Nb3Mo3PbGe [R3] (+1% uniaxial strain along [0001]) was studied in DFT (r2SCAN), where its lattice constant a equals 7.245 Å, its lattice constant c equals 9.012 Å, its density equals 10.29 g/cm³, its mean distance to the nearest neighbour equals 2.592 Å, its shortest distance from Ge to its first shell of neighbours equals 2.846 Å and its longest distance from Ge to its first shell of neighbours equals 2.875 Å. Within hybrid DFT (HSE06), Cu2HgSnS4 [I-42m] (biaxially strained by -3% in the (001) plane, cell otherwise fixed) is found to have a calculated smallest direct gap of 0.925 eV. When unstrained Cu2HgSnS4 (I-42m) is measured, the band gap is 0.9 eV (powder, diffuse reflectance). Within DFT (PBEsol), KZrCl3 [P63/mmc] is found to have a formation energy of -1.71 eV per atom. V3Re4Si [Pmmm] was studied in DFT-LDA, where its density of states within about 0.2 eV of the Fermi level equals 0.549 states/eV per atom.